Calculations on a neutral selenium vacancy (VSe) (next to 1 Sn and 2 Ta) in TaSn<sub>3</sub>S<sub>4</sub>Se<sub>4</sub> (P2/m, monoclinic) (24-atom supercell, referenced to the pure elements) with SOGGA (remark: doubtful: it includes the strain energy of another functional's geometry) yield a formation enthalpy of 1.72 eV. Calculations on Pb<sub>2</sub>CdS<sub>3</sub> (Immm, orthorhombic) with HSEsol yield a calculated minimum direct energy gap of 1.700 eV. Calculations on In<sub>2</sub>Ga<sub>5</sub>P<sub>2</sub>As<sub>5</sub> (P1, triclinic) with r²SCAN+D3(BJ)-ATM yield a calculated widest gap in the density of states around E<sub>F</sub> of 0.965 eV and a calculated energy of the lowest unoccupied state relative to the highest occupied state of 0.965 eV. Calculations on a film, in (100) orientation, of NbNiAs (t ≈ 9 Å, outermost As atoms replaced with Sb) with DFT-PBEsol yield a density of electronic states g(E) within roughly 0.2 eV on either side of the Fermi level of 0.690 states/eV per atom. With DFT (r2SCAN), we obtain for Hf4MoWPb2 (P4/mmm) a density of electronic states g(E) within roughly 0.4 eV on either side of the Fermi level of 0.461 states/eV per atom and a mixing enthalpy with respect to P4/mmm Hf<sub>2</sub>MoPb and P4/mmm Hf<sub>2</sub>WPb of -0.253 meV atom⁻¹. Calculations on a neutral carbon vacancy (VC) (site 2 of 2) in Zr<sub>5</sub>C<sub>4</sub>N (Immm, orthorhombic) (supercell of 30 atoms) with DFT (LDA) yield a density of electronic states g(E) within roughly 0.4 eV on either side of the Fermi level of 0.216 states/eV per atom. Calculations on a neutral Sb vacancy (site 3 of 3) in Ga6AlSb7 (R3) (28-atom cell) with DFT (LDA) yield a calculated energy of the lowest unoccupied state relative to the highest occupied state of 0.000 eV. With rev-vdW-DF2, we obtain for a silver atom occupying a gold lattice site (AgAu) in Co<sub>2</sub>AuSi<sub>4</sub> (R-3m, rhombohedral) (site fraction 1/4) (remark: doubtful: it includes the strain energy of another functional's geometry) a substitutional energy of 0.60 eV. Calculations on a neutral copper vacancy (VCu) (site 1 of 2) in AgCu<sub>2</sub>BiF<sub>8</sub> (I-4, tetragonal) (24-atom supercell, referenced to the pure elements) with r²SCAN+D3(BJ) (remark: doubtful) yield a formation enthalpy of 3.07 eV. Calculations on Ba<sub>3</sub>Bi<sub>2</sub>S<sub>8</sub> (P-3m1, trigonal) with DFT (r2SCAN) yield a cell volume per atom of 30.1 Å³ per atom. Calculations on Ca2PdCuAl4 (Amm2) with MACE-MPA-0 (machine-learned potential) yield a heat of formation of -0.51 eV per atom. Calculations on S substituting for Br in KSrBrI2 (Cmcm) (16.7% S) with PBEsol+SOC yield a total spin moment per cell of 0.986 μ_B, a maximum local spin moment of 0.459 μ_B and a magnitude of the largest atomic orbital magnetic moment of 0.025 μ_B. Calculations on a neutral calcium vacancy (VCa) in Ca<sub>2</sub>Ir<sub>3</sub>AuGe<sub>4</sub> (P-4m2, tetragonal) (supercell of 40 atoms) with DFT (r2SCAN) yield a mean outward NN displacement Δr around the defect of -0.015 Å and a maximum host-atom displacement Δr<sub>max</sub> of 0.039 Å. With DFT-PBEsol, we obtain for a neutral N interstitial in ZrCoGa2 (Cmcm) (32-atom cell) a density of electronic states g(E) within roughly 0.4 eV on either side of the Fermi level of 0.535 states/eV per atom. Calculations on a neutral tin vacancy (VSn) (11-fold site) in Ca<sub>2</sub>Pd<sub>3</sub>Sn<sub>2</sub> (R3m, rhombohedral) (supercell of 28 atoms) with DFT-PBEsol yield a density of electronic states g(E) within roughly 0.4 eV on either side of the Fermi level of 0.491 states/eV per atom. With r²SCAN+SOC, we obtain for CsNa<sub>2</sub>Bi (Pmmn, orthorhombic) a heat of formation of -0.51 eV per atom. With optPBE-vdW, we obtain for a (11-20)-oriented surface of Hf<sub>4</sub>SnC<sub>2</sub>Se (P-6m2, hexagonal) (5.0 Å thick film) a density of electronic states g(E) within roughly 0.2 eV on either side of the Fermi level of 0.659 states/eV per atom. Calculations on neutral antisite selenium on the tellurium sublattice (SeTe) (site 2 of 2) in Pt<sub>2</sub>S<sub>2</sub>SeTe (Cm, monoclinic) (supercell of 36 atoms) with hybrid DFT (HSE06) (remark: doubtful: the average over energy may be far from the value at the Fermi level itself, and can even change the other way) yield a density of electronic states g(E) within roughly 0.4 eV on either side of the Fermi level of 0.074 states/eV per atom. With DFT (r2SCAN), we obtain for a tin atom occupying a germanium lattice site (SnGe) in MgAu<sub>6</sub>Ge (P4/mmm, tetragonal) (site fraction 1/4) an average bond length at the dopant site (12 nearest neighbors) of 2.987 Å and a change in cell volume per atom of 0.865 %. With DFT (r2SCAN), we obtain for La<sub>2</sub>Pt<sub>4</sub>ZnGa<sub>3</sub> (P-4m2, tetragonal) a density of electronic states g(E) within roughly 0.4 eV on either side of the Fermi level of 0.623 states/eV per atom. Calculations on Ag substituting for Zn in rock-salt ZnO (Fm-3m) (1 in 16) with DFT-PBEsol yield a calculated energy of the lowest unoccupied state relative to the highest occupied state of 0.000 eV. Calculations on a lead atom occupying a magnesium lattice site (PbMg) in chalcopyrite magnesium silicon arsenide (I-42d, tetragonal) (site fraction 1/10) with hybrid DFT (HSE06) yield a calculated widest gap in the density of states around E<sub>F</sub> of 0.725 eV and a calculated energy of the lowest unoccupied state relative to the highest occupied state of 0.690 eV. In the lab, undoped MgSiAs2 (I-42d) shows an optical gap of 1.83 eV (at an unstated temperature). With hybrid DFT (HSE06), we obtain for sodium hydrosulfide (NaHS) (R3m, rhombohedral) a calculated minimum direct energy gap of 4.340 eV. With r²SCAN+rVV10+SOC, we obtain for a neutral Te vacancy (site 3 of 3) in In8Te3Se4S (P3m1) (48-atom cell, from the pure elements) (remark: doubtful: it includes the strain energy of another functional's geometry) a formation enthalpy of 1.81 eV. With TM, we obtain for V<sub>4</sub>Cr<sub>3</sub>Ga (P4/mmm, tetragonal) a density of electronic states g(E) within roughly 0.4 eV on either side of the Fermi level of 0.878 states/eV per atom. Calculations on a film, in (100) orientation, of Mg<sub>2</sub>Ru<sub>2</sub>Sn (thickness t ≈ 10 Å (ordered-cell indices), Cd substitution at the outermost Mg sites) with DFT-PBEsol yield a total magnetic moment per atom of 0.06 Bohr magnetons per atom. With DFT-PBEsol, we obtain for Cu<sub>12</sub>Al<sub>3</sub>Ge (Im-3m, cubic) a cell volume per atom of 12.0 Å³ per atom. With SevenNet-l3i5 (machine-learned potential), we obtain for neutral antisite tantalum on the tungsten sublattice (TaW) (14-fold site) in Ta<sub>2</sub>W<sub>3</sub>Mo<sub>2</sub> (C2/m, monoclinic) (28-atom supercell, referenced to the pure elements) a formation enthalpy of -0.29 eV. With SevenNet-0 (machine-learned potential), we obtain for ZnBe₂BaB₂O₆F₂ (P3̄, #147) a G<sub>VRH</sub> of 48.46 GPa, an aggregate Young's modulus Y (VRH) of 123.0 GPa, an elastic constant C<sub>11</sub> of 266.4 GPa, an elastic constant C<sub>12</sub> of 92.86 GPa, an elastic constant C<sub>13</sub> of 39.32 GPa and an elastic constant C<sub>33</sub> of 80.57 GPa. Calculations on V<sub>4</sub>AlSe<sub>8</sub> (F-43m, cubic) with PET-OMat-S (machine-learned potential) yield an aggregate compressional wave velocity V<sub>P</sub> of 4.260 km s⁻¹, an isotropic aggregate V<sub>S</sub> of 2.483 km s⁻¹ and a Θ<sub>D</sub> (elastic) of 299.4 K. Calculations on CeNi<sub>9</sub>Si<sub>2</sub> (I4<sub>1</sub>/amd, tetragonal) with SevenNet-l3i5 (machine-learned potential) yield a heat of formation of -0.49 eV per atom. Calculations on As substituting for S (site 4 of 4) in Cd4HgS4Se (P1) (1 in 16) with r²SCAN+D3(BJ)-ATM (remark: doubtful: it includes the strain energy of another functional's geometry) yield a substitutional energy of 2.10 eV.